Formula & Symmetry & System & Method & Remark & Result & measured \\
\hline
Al$_{2}$B$_{6}$N$_{5}$P$_{3}$ & P3m1, trigonal & germanium-on-phosphorus substitution (site 1 of 3), 8.33% Ge-doped & PBEsol & - & computed HOMO-LUMO gap 0.000 eV & - \\
(11$\bar{2}$0) AuNb$_{2}$C surface & R3m, rhombohedral & t$_{film}$ = 9.4 Å & BLYP & - & density of states N(E) averaged over approximately E$_{F}$ ± 0.2 eV 0.630 states/eV per atom & - \\
Zn$_{8}$S$_{4}$Se$_{3}$Te & Pmm2, orthorhombic & neutral selenium vacancy (site 1 of 2), 32-atom supercell, elemental reference states & r²SCAN+SOC & doubtful: it includes the strain energy of another functional's geometry & defect formation enthalpy ΔH$_{f}$ 3.78 eV & - \\
(100) Ga$_{3}$NiSr surface & I4mm, tetragonal & t$_{film}$ = 4.3 Å & r²SCAN+rVV10 & - & work function φ 3.43 eV & - \\
β-TaBiO$_{4}$ & - & germanium-on-oxygen substitution (site 8 of 8), substitution level 1/16 & HSE06 & - & computed largest eigenvalue gap in the neighborhood of the Fermi level 1.905 eV; computed HOMO-LUMO gap 1.905 eV & undoped TaBiO4 (P-1): band gap = 2.77 eV (powder, UV-visible diffuse reflectance) \\
CsCo2S2 & I4/mmm & - & r2SCAN & - & density of states N(E) averaged over approximately E$_{F}$ ± 0.2 eV 0.739 states/eV per atom; degree of spin polarisation around E$_{F}$ 46.65 %; largest on-site spin moment 1.009 μB & - \\
Ba2HfS4 & P21/m & As substituting for S (site 1 of 3), 1 in 16 & HISS & doubtful & computed largest eigenvalue gap in the neighborhood of the Fermi level 1.525 eV & - \\
Zr$_{2}$Hf$_{4}$CN$_{5}$ & C2/m, monoclinic & - & LDA+SOC & - & computed band-gap energy 0.00 eV & - \\